Bulk modulus, by material and method

SnWO4 (P213). Calculations give 19 GPa with r2SCAN, 19 GPa with PBEsol and 27 GPa with r2SCAN+U+rVV10. Measurements give 22.9 GPa (powder, synchrotron XRD in a diamond-anvil cell).

cubic RbCdF3 (Pm-3m). Calculations give 54.04 GPa with SevenNet-0 (machine-learned potential), 65.8 GPa with r2SCAN, 62.33 GPa with PBEsol and 74.65 GPa with LDA+U. In the lab it is 61.4 GPa (perovskite (cubic), 298 K, adiabatic, ultrasonic pulse).

CdCl2-type MnCl2. Calculations give 24.4 GPa with r2SCAN+U+rVV10. Experiment gives 17.8 GPa.

CeAl2 (Fd-3m). Calculations give 77.9 GPa with PBEsol, 70.2 GPa with rVV10, 67.7 GPa with RPBE, 81.6 GPa with LDA and 72 GPa with PBE. Experiment gives 63 GPa (C15 Laves, powder, 298 K, methanol-ethanol medium, high-pressure XRD) and 69 GPa.